First-principles data

[r2SCAN+U] orthorhombic VSmO3 (100), terminated by 2 O over Sm, from the bulk band edges (remark: 4f levels left out): ionization potential = 4.39 eV
[r2SCAN meta-GGA] Zr3SnO8 (space group P-43m), (100) surface, ending in 2 O over 2 Zr, from the bulk band edges: ionization potential = 8.01 eV
[r2SCAN meta-GGA] RuLaCa2O6 (10-1) (space group Pc), terminated by O over O, O and Ca, from the bulk band edges: ionization potential = 5.24 eV
[HSE06 hybrid DFT] α-stannous sulfide (101), terminated by Sn over Sn and S, from the bulk band edges: ionization potential = 4.82 eV; vs expt.: SnS (Pnma): ionisation energy = 4.71 eV (single crystal, 300 K, XPS)
[HSE06 hybrid DFT] Sn2CoO5 (001) (space group Cmcm), terminated by O over SnO, from the bulk band edges: ionization potential = 6.90 eV
[HSE06 hybrid DFT] AlGaP2 (100) (space group P-4m2), terminated by AlP over GaP, from the bulk band edges: ionization potential = 5.90 eV
[r2SCAN meta-GGA] c-trizirconium tetranitride (100), terminated by a half-occupied layer of Zr over 2 N, from the bulk band edges: ionization potential = 3.44 eV
[HSE06 hybrid DFT] LiZr2As3O12 (10-14) (space group R-3c), terminated by O over ZrO, from the bulk band edges: ionization potential = 8.04 eV
[r2SCAN meta-GGA] YPS (space group Pnma), (100) surface, ending in P over YS, from the bulk band edges: ionization potential = 4.43 eV
[r2SCAN meta-GGA] Zn2MgN2 (10-11) (space group P-3m1), terminated by Zn over N, from the bulk band edges: ionization potential = 3.84 eV
[HSE06 hybrid DFT] ZrSe2 (space group R-3m), (0001) surface, ending in Se over Zr, from the bulk band edges: ionization potential = 6.12 eV; vs expt.: ZrSe2 (P-3m1): ionisation energy = 6.12 eV (single crystal, (001) face, photoemission)
[r2SCAN meta-GGA] wolframite indium orthoniobate (11-1), terminated by O over O and O, from the bulk band edges: ionization potential = 7.65 eV
[r2SCAN meta-GGA] 6H-Ta2Ba4O9 (10-10) (space group P6_3/m), terminated by 2 Ba (out of Ba2Ta2) over 2 O, O, O, 2 Ta (out of Ba2Ta2) and 2 O, from the bulk band edges: ionization potential = 4.11 eV
[r2SCAN meta-GGA] yttrium aluminium monoclinic (110) (space group P2_1/c), terminated by O (out of 3 O) over Y, 2 O (out of 3 O) and O, from the bulk band edges: ionization potential = 6.23 eV
[HSE06 hybrid DFT] Sc3BiS6 (100) (space group P2_1/m), terminated by S over Sc, S and S, from the bulk band edges: ionization potential = 5.90 eV
[r2SCAN+rVV10] AlInCl4 (001) (space group Pnma), terminated by Cl over Cl and 2 Cl, from the bulk band edges: ionization potential = 7.33 eV